Simulation summary

Sr2Zr7O16 [No. 148], holes; HSE06 with spin–orbit coupling; peak τ-scaled power factor σS²/τ at 300 K: 6.5 ×10¹⁰ W/(m K² s); peak τ-scaled power factor σS²/τ at 600 K: 12 ×10¹⁰ W/(m K² s); peak τ-scaled power factor σS²/τ at 900 K: 16 ×10¹⁰ W/(m K² s)
ScRhSb [No. 216]; PBEsol with spin–orbit coupling; Tc assuming an effective Coulomb repulsion μ* of 0.10: 1.1 K; Tc assuming an effective Coulomb repulsion μ* of 0.16: 0.20 K
Mn2VO3(PO4) [No. 8]; hybrid DFT (HSE06); electronic part of the relative permittivity (εel): 3.95; refr. index: 1.99; birefringence magnitude: 0.083; sub-bandgap reflectance: 0.109; clamped-ion polarisability: 15.7 Å³ per formula unit
WMo2Te4Se2 [No. 156]; r2SCAN+rVV10; volume: 24.6 A^3/atom
Ag2S [No. 63]; DFT (r2SCAN); electronic part of the relative permittivity (εel): 8.25; lattice contribution to the static dielectric constant: 3.80; refr. index: 2.87; birefringence magnitude: 0.294; sub-bandgap reflectance: 0.234; clamped-ion polarisability: 10.3 Å³ per formula unit [experimental value: Ag2S (P21/c): refractive index = 3.55 (at 589 nm, only one index listed)]
NaOCN [No. 160]; DFT (r2SCAN); electronic part of the relative permittivity (εel): 2.14; lattice contribution to the static dielectric constant: 1.93; refr. index: 1.46; birefringence magnitude: 0.244; sub-bandgap reflectance: 0.035; clamped-ion polarisability: 3.66 Å³ per formula unit [experimental value: refractive index = 1.39 (powder, at 589 nm, in the basal plane, grain immersion)]
ordered Hg0.25Cd0.75O [No. 31], electrons; HSE06 with spin–orbit coupling; Seebeck coefficient S at T = 300 K and doping concentration 1e+18 cm⁻³: -226 μV/K; Seebeck coefficient S at T = 300 K and doping concentration 1e+19 cm⁻³: -79 μV/K; Seebeck coefficient S at T = 300 K and doping concentration 1e+20 cm⁻³: -26 μV/K
ZnSe; DFT (r2SCAN); high-frequency edge of the phonon DOS: 248 cm-1; highest LO phonon frequency at Γ: 248 cm-1; centroid of the phonon DOS: 154 cm-1; Debye temperature θD from the average phonon frequency: 296 K; maximum phonon gap: 0 cm-1; zero-point vibrational energy: 28.7 meV per atom [experimental value: zone-centre LO phonon = 251 cm⁻¹ (zincblende), Debye temperature = 273 K]
Na2PtO3 [Fddd], holes; r2SCAN with spin–orbit coupling; Seebeck coefficient S at T = 600 K and doping concentration 1e+18 cm⁻³: 788 μV/K; Seebeck coefficient S at T = 600 K and doping concentration 1e+19 cm⁻³: 590 μV/K; Seebeck coefficient S at T = 600 K and doping concentration 1e+20 cm⁻³: 392 μV/K; Seebeck coefficient S at T = 600 K and doping concentration 1e+21 cm⁻³: 197 μV/K
BiRuSe [P21/c]; r2SCAN with spin–orbit coupling (remark: The undoped crystal's own electrons and holes change the coefficient by 10 μV/K or more up to 10¹⁹ per cm³ at 600 K and up to 10²⁰ at 900 K, and the second set's often at heavier doping and lower temperature too. Those values, of which some even have their sign reversed, hang on the gap, and on giving electrons and holes the same relaxation time. r2SCAN usually makes a gap too narrow. HSE06 gives these bands a gap of 0.80 eV); undoped Seebeck coefficient along the best-conducting direction at 300 K: -85 μV/K; undoped Seebeck coefficient along the best-conducting direction at 600 K: -204 μV/K; undoped Seebeck coefficient along the best-conducting direction at 900 K: -202 μV/K; thermoelectric power of the undoped crystal along its second-best conducting axis at 300 K: -190 μV/K; thermoelectric power of the undoped crystal along its second-best conducting axis at 600 K: -158 μV/K; thermoelectric power of the undoped crystal along its second-best conducting axis at 900 K: -166 μV/K
SrCaZnAsP [No. 36]; r2SCAN with spin–orbit coupling (remark: The undoped crystal's own electrons and holes change the coefficient by 10 μV/K or more up to 10¹⁸ per cm³ at 900 K, and the second set's often at heavier doping and lower temperature too. Those values hang on the gap, and on giving electrons and holes the same relaxation time. r2SCAN usually makes a gap too narrow. HSE06 gives these bands a gap of 1.39 eV); ni at 600 K: 8.5e+14 cm^-3; ni at 900 K: 6.2e+16 cm^-3
CaAsP [No. 5], at a temperature of 600 K; DFT (r2SCAN); heat-carrier mean free path (median): 11 nm; median heat-carrier speed: 2.8 km/s; median lifetime of heat-carrying phonons: 3.6 ps